Mg2NiAg (Fm-3m) by EAM (force field) (remark: without LO-TO splitting) → highest-frequency Γ mode without LO–TO splitting 263 cm-1
Rh2AgSi (110) (P4/mmm), 6.1 Å film by HSE06 hybrid DFT (remark: doubtful: it includes the strain energy of another functional's geometry) → surface energy γ 1.64 J/m²
monoclinic ZnP2, B on the Zn site (site 1 of 2), 1 in 8 by HSE12 (remark: doubtful: the k-mesh, or the interpolation on it, may be too coarse) → calculated largest energy gap near the Fermi level 0.851 eV, net μ_spin per cell 0.500 μB, largest atomic spin magnetic moment 0.051 μB [lab value: undoped ZnP2 (beta, monoclinic, P21/c): band gap = 1.6 eV (exciton optical spectroscopy)]
KNa2VO4 (I-42m), (100) surface, 11.5 Å film by GGA-PBEsol → calculated minimum vertical band gap 3.522 eV
stannite-type Cu2ZnGeTe4, Co on the Zn site, 1 in 4 by GGA-PBEsol (remark: doubtful: the moment doesn't fit the electron count, so bands are partly filled on this k-mesh) → net μ_spin per cell 1.769 μB, largest atomic spin magnetic moment 1.120 μB
Cs7KCd4Pb4 (Cm), close pair by HSE06 hybrid DFT (remark: doubtful) → E(pair) − E(isolated defects) 0.045 eV
Pd8AuSn6 (R-3) by r2SCAN meta-GGA → lattice constant a 7.815 Å, lattice constant c 16.43 Å
SrLaPt2P2 (P63/mmc), neutral La antisite on the Pt site, 48-atom cell, from the pure elements by HSE06 hybrid DFT (remark: doubtful: it includes the strain energy of another functional's geometry) → energy of formation 2.58 eV